DFT results

PBE run on ZrTiSn2S8, sheet, +4% biaxial strain in its plane finished: hole effective mass (harmonic mean over directions) = 1.815 m0, strain-induced change in total energy = 27.92 meV/atom, mean in-plane 2D stress (positive = tensile) = 2.727 N/m
PBEsol run on ZrS2, sheet, +0.75% biaxial strain in its plane finished: calculated bandgap energy = 1.12 eV
revPBE+D3(BJ) run on 2H-InCuO2 (P63/mmc), +3.6% equibiaxial strain in (0001) finished: calculated direct gap Eg,dir = 0.610 eV
LDA run on Be4I5Br3 (P1), at a pressure of 1 GPa finished: electron effective mass m* = 0.43 m0
PBEsol run on PdTe2 (P-3m1), -2% biaxial strain in the (0001) plane finished: D(E) averaged from about 0.2 eV below to about 0.2 eV above EF = 0.484 states/eV per atom, strain-induced change in total energy = 7.397 meV/atom, direction-averaged in-plane stress σip (positive for tension) = -2.505 GPa
PBE run on Hf2CN (R-3m), +1% uniaxial strain along [100], other dimensions held finished: mean nearest-neighbor separation = 2.296 Å, shortest center-to-vertex distance in the Hf coordination polyhedron = 2.290 Å, maximum distance from Hf to its first-shell neighbors = 2.328 Å
SCAN run on B2 LuAu (Pm-3m), -3% biaxial strain in the (111) plane finished: cell volume per atom = 20.3 A^3/atom [experiment: unstrained LuAu (Pm-3m): volume 21.35 Å³/atom (diffraction)]
PBEsol run on IrRuGe (P4/nmm) finished: D(E) averaged from about 0.2 eV below to about 0.2 eV above EF = 1.385 states/eV per atom